DFT results

With PET-OMAD-S (machine-learned potential), we obtain for HfGe (P63/mmc) (started as NiAs type) a relative energy vs. the Fm-3m polymorph of 133.1 meV per atom. With GGA-PBEsol, we obtain for Ba2CaH6 (P-3m1) a calculated bandgap of 1.88 eV. In experiments on YPtSb (F-43m), the band gap is 0.16 eV (high-temperature resistivity). With HSE, we obtain for yttrium platinum antimonide (YPtSb) (F-43m) a calculated bandgap of 0.77 eV. With GGA-PBEsol, we obtain for cubic Laves phase TaCo2 a DOS near EF (about ±0.2 eV) of 1.400 states/eV per atom, a spin polarisation near the Fermi level of -16.27 % and a max. atomic spin moment ms of 0.308 μB. Experimentally, unstrained HfC (rock salt, Fm-3m) has a density of 12.67 g/cm³ (theoretical density). Calculations on rock-salt hafnium monocarbide (Fm-3m) (+1.5% uniaxial strain along [110]) with r²SCAN yield a density ρ of 12.54 g/cm³, a nearest-neighbor distance averaged over all atoms of 2.314 angstrom, a minimum first-shell distance around Hf of 2.314 angstrom, a longest Hf bond length in the first coordination shell of 2.334 angstrom and a mean lateral strain ε_lat of -0.278 %. With GGA-PBEsol, we obtain for Rb2ScInI4Br2 (P-1) a S-wave velocity of the polycrystalline material of 1.148 km s⁻¹ and a θD from elastic constants of 112.0 K. With GGA-PBEsol, we obtain for AgHgPTe4 (Pc) an E_f of 0.02 eV/atom. Calculations on CuAu-type InGaP2 (+1% uniaxial strain along [001], other dimensions held) with MACE-MPA-0 (machine-learned potential) yield an E(ε) − E(0) of 0.786 meV per atom and a stress along the uniaxial loading direction (positive for tension) of 1.048 GPa. With GGA-PBEsol, we obtain for YZrIr2Al (F222) a V/N of 19.5 Å^3/atom. Calculations on RbK3Zn2As2H2 (Pm) with r²SCAN yield a minimum first-shell distance around As of 2.411 angstrom and a longest As bond length in the first coordination shell of 2.412 angstrom. Calculations on Ta2NbV3C3 (P3m1) with r²SCAN yield a density ρ of 9.575 g/cm³, a nearest-neighbor distance averaged over all atoms of 2.090 angstrom, a cell parameter a of 3.013 angstrom, a length of lattice vector c of 14.20 angstrom and an average V-site bond length (3 nearest neighbors) of 2.046 angstrom. With SOGGA, we obtain for rock-salt indium(III) nitride (-1.6% biaxial strain in the (110) plane) a lowest ω_opt(Γ) (< 0 if imaginary) of 286.7 cm^-1.